Ga$_3$InS$_4$ (space group P3m1, trigonal), $\mathrm{Si_{Ga}}$ defect (site 2 of 3), 1 in 12 by LDA (remark: doubtful) => cell spin magnetic moment 0.012 μ_B, largest local magnetic moment (spin contribution) 0.002 μ_B
GeSiC(11$\bar{2}$0) slab (space group P3m1, trigonal), 6.7 Å film by GGA-PBE => vacuum work function 4.51 eV
Al$_4$Ni$_3$(110) slab (space group C2/m, monoclinic), 7.2 Å film by rev-vdW-DF2 => near-Fermi-level density of states (DOS, window half-width ≈ 0.2 eV) 0.483 states/eV per atom
Sn$_4$PbSeTe$_4$ (space group Fmm2, orthorhombic), $\mathrm{Sb_{Te}}$ defect (site 2 of 4), 1 in 12 by SevenNet-0 (machine-learned potential) (remark: doubtful) => substitutional energy 0.84 eV
α-tin monosulfide (space group Pnma, orthorhombic) by GGA-PBE => V/N 25.7 Å^3/atom; vs experiment: volume 24.54 Å³/atom (diffraction)
Ta2W2Mo (space group I4mm) by GGA-PBE => ΔE$_f$ -0.13 eV atom⁻¹
chalcopyrite copper indium telluride by GGA-PBEsol => bulk modulus K 51 GPa; vs experiment: bulk modulus 36 GPa
AlInSc$_2$N$_4$(11$\bar{2}$0) slab (space group P3m1, trigonal), 6.9 Å film by GGA-PBE => theoretical band-gap energy 1.54 eV
SnNi$_2$Pd$_4$Ge$_2$ (space group Pm, monoclinic) by r²SCAN (remark: doubtful: the cell and its end members may not have kept one structure) => ΔH$_{mix}$ relative to Pd$_4$Ni$_2$Ge$_3$ (Amm2) and Pd$_4$Ni$_2$Sn$_3$ (Amm2) -12.25 meV atom⁻¹
W4SeTe7 (space group Cm), neutral W vacancy (site 2 of 4), 24-atom cell by r²SCAN+rVV10 => mean radial shift ⟨Δr⟩ of the defect's first neighbours (negative if inward) -0.050 angstrom, maximum displacement of a host atom from its unrelaxed position 0.381 angstrom
VNbTaN$_3$ (space group P$\bar{6}$, hexagonal) by SCAN (remark: doubtful) => near-Fermi-level density of states (DOS, window half-width ≈ 0.4 eV) 0.190 states/eV per atom
hafnium titanate (HfTiO$_4$) (space group Pmn2$_1$, orthorhombic), (100) surface plane, 5.8 Å film by GGA-PBEsol => EA 3.43 eV
GaInP$_2$(11$\bar{2}$0) slab (space group P3m1, trigonal), 8.0 Å film by HSE06@PBE => EA 3.48 eV
SnTiSr$_2$O$_6$(100) slab (space group I4/m, tetragonal), 11.3 Å film by GGA-PBE => EA 3.50 eV
HfWCN (space group P3m1) by GGA-PBEsol => near-Fermi-level density of states (DOS, window half-width ≈ 0.2 eV) 0.357 states/eV per atom, average v$_F$ 3.702 10⁵ m/s, shear modulus (VRH average) 198.3 GPa, Hill Young's modulus E$_H$ 491.6 GPa, elastic constant C$_{11}$ 573.2 GPa, elastic constant C$_{12}$ 201.4 GPa
BiLa$_2$O$_2$ (space group I4/mmm, tetragonal), $\mathrm{Ba_{La}}$ defect, 1 in 10 by GGA-PBEsol (remark: doubtful) => substitutional energy 1.54 eV